* NiAu2In4 (space group R-3m): SevenNet-0 (machine-learned potential) formation energy -0.18 eV per atom
* tetragonal WZn2Ag (space group No. 123): PET-MAD-S 1.6 (machine-learned potential) formation energy 0.16 eV per atom
* tetragonal ZrNiSi2 (space group No. 129): r²SCAN-L formation energy -0.61 eV per atom
* rhombohedral Ag5Sn (space group No. 155): DFT-LDA formation energy -0.03 eV per atom
* tetragonal HfNi2Cu (space group No. 123): MACE-MPA-0 (machine-learned potential) formation energy -0.31 eV per atom
* SrMgAg2Si2 (space group P-3m1): GGA-PBEsol formation energy -0.26 eV per atom
* cubic ordered Ta0.5Nb0.5W (space group No. 225): r2SCAN meta-GGA formation energy -0.06 eV per atom
* Hf4GeSi (space group I422): SG4 formation energy -0.81 eV per atom
* SrMgPO4F (space group C2/c): r²SCAN+D3(BJ) (remark: doubtful: it includes the strain energy of another functional's geometry) formation energy -3.31 eV per atom
* CaAs2O6 (space group P-31m): MS2 (remark: doubtful: it includes the strain energy of another functional's geometry) formation energy -1.83 eV per atom
* monoclinic ordered Zn0.5Hg0.5Se (space group No. 8): GGA-PBEsol formation energy -0.41 eV per atom
* rhombohedral CdMn2SnO6 (space group No. 146): GGA-PBEsol formation energy -1.54 eV per atom
* In3GaGe4O14 (space group R-3m): MACE-MPA-0 (machine-learned potential) formation energy -1.75 eV per atom
* Mn3Ge4S3Se4 (space group R3m): GGA-PBEsol (remark: not the ground state) formation energy -0.26 eV per atom
* tetragonal ScAu5 (space group No. 123): PET-OMAD-S (machine-learned potential) formation energy -0.40 eV per atom
* Li3NbS3Te (space group R3m): LAK (remark: doubtful: it includes the strain energy of another functional's geometry) formation energy -1.23 eV per atom
* V2CSn MAX phase (space group P63/mmc): GGA-PBEsol formation energy -0.44 eV per atom
* tetragonal FePt3 (space group No. 123): GGA-PBEsol formation energy -0.20 eV per atom [experimental value: FePt3 (Pm-3m): formation enthalpy = -82.6 kJ/mol, or -0.214 eV per atom (give or take 0.024)]
* Y3AlO (space group Pm-3m): GGA-PBEsol formation energy -1.47 eV per atom
* orthorhombic SrCa2O3 (space group No. 71): DFT-LDA formation energy -3.09 eV per atom
* rhombohedral RuAgBi2O6 (space group No. 146): GGA-PBEsol formation energy -0.94 eV per atom
* orthorhombic NbRu (space group No. 59): HSE06 hybrid DFT (remark: doubtful: it includes the strain energy of another functional's geometry) formation energy 0.02 eV per atom
* MgB2SeS3 (space group Cm): r²SCAN+D3(BJ)-ATM (remark: doubtful: it includes the strain energy of another functional's geometry) formation energy -0.71 eV per atom
* tetragonal Si5C (space group No. 119): SCAN (remark: doubtful: it includes the strain energy of another functional's geometry) formation energy 0.24 eV per atom
* tetragonal ordered Sr0.5Ca0.5S3 (space group No. 81): r²SCAN+D3(BJ) formation energy -1.27 eV per atom
* orthorhombic La2Se3 (space group No. 70): r²SCAN+D3(BJ) formation energy -2.25 eV per atom [experimental value: La2Se3 (cubic, I-43d): formation enthalpy = -933 kJ/mol (298 K)]
* GaAl3As3Sb (space group R3m): GGA-PBEsol formation energy -0.31 eV per atom
* hexagonal NaZnAs (space group No. 187): r2SCAN meta-GGA formation energy -0.50 eV per atom
* monoclinic ordered Ga0.5Al0.5BN2 (space group No. 8): r2SCAN meta-GGA formation energy -0.91 eV per atom
* SnGe7C2 (space group I-4m2): vdW-DF3-opt1 formation energy 0.52 eV per atom
* orthorhombic HfTe (space group No. 62): optB88-vdW formation energy -0.71 eV per atom
* tetragonal ordered NaIn0.5Ga0.5Se2 (space group No. 121): TM formation energy -0.78 eV per atom